With revPBE, we obtain for CdCl2-type NiI2 (remark: it relaxed far from the starting structure) a ΔH_f of -0.12 eV atom⁻¹. Measurements on NiI2 (R-3m) find a formation enthalpy of -0.332 eV/atom (CdCl2 type, 298 K).
Calculations on trigonal BiTeI (space group #156) with r²SCAN yield a ΔH_f of -0.42 eV atom⁻¹. In experiments on it, the formation enthalpy is -82.58 kJ/mol (298 K, EMF data of Aliev and Babanly 2008).
With PBE+D3, we obtain for wolframite-type MgWO4 (space group #13) a ΔH_f of -2.47 eV atom⁻¹. In experiments on it, the formation enthalpy is -2.6496 eV/atom (monoclinic, 298 K).
With r2SCAN+D3, we obtain for NbMn2 Laves phase a ΔH_f of -0.06 eV atom⁻¹. Measurements on NbMn2 (P63/mmc) find a formation enthalpy of -45.04 kJ/mol (C14 Laves, MgZn2-type, 298 K, drop isoperibolic calorimetry in Ni bath).
Calculations on B2 YAu (space group #221) with DFT-LDA yield a ΔH_f of -0.90 eV atom⁻¹.
With PBE0, we obtain for titanite-type CaSi2O5 (space group C2/c) a ΔH_f of -2.98 eV atom⁻¹. As measured, CaSi2O5 (P-1) has a formation enthalpy of -2483 kJ/mol, or -3.217 eV per atom (by high-temperature oxide melt calorimetry).
Calculations on Rb2In2(Te4O10)(TeO3)2 (space group P-1) with r2SCANh yield a ΔH_f of -1.37 eV atom⁻¹.
Calculations on orthorhombic CsPbI2Br (space group #62) with rVV10 yield a ΔH_f of -1.13 eV atom⁻¹.
With BEEF-vdW, we obtain for filled skutterudite CaFe4Sb12 a ΔH_f of -0.07 eV atom⁻¹.
With optB88-vdW, we obtain for monoclinic K2Sn2S5 (space group #15) a ΔH_f of -0.86 eV atom⁻¹.
Calculations on monoclinic K4Ge(P2S6)2 (space group #15) with revTPSS yield a ΔH_f of -0.71 eV atom⁻¹.
Calculations on hexagonal YMnO3 (space group #185) with GGA-PBE yield a ΔH_f of -2.66 eV atom⁻¹.
Calculations on orthorhombic Cr3C2 with MACE-MPA-0 (a learned potential that was trained on PBE), at its own relaxed structure and not DFT's yield a ΔH_f of -0.11 eV atom⁻¹. Measurements on Cr3C2 (Pnma) find a formation enthalpy of -21.01 kcal/mol (orthorhombic).
With revPBE+D3, we obtain for TiCl4 (space group P21/c) a ΔH_f of -1.64 eV atom⁻¹.
Calculations on cubic TbN (space group #225) with BEEF-vdW yield a ΔH_f of -1.62 eV atom⁻¹. Measurements on it find a formation enthalpy of -332 kJ/mol (rock salt).
With r2SCAN, corrected for spin-orbit coupling, we obtain for L12 CrPt3 (space group Pm-3m) a ΔH_f of -0.32 eV atom⁻¹.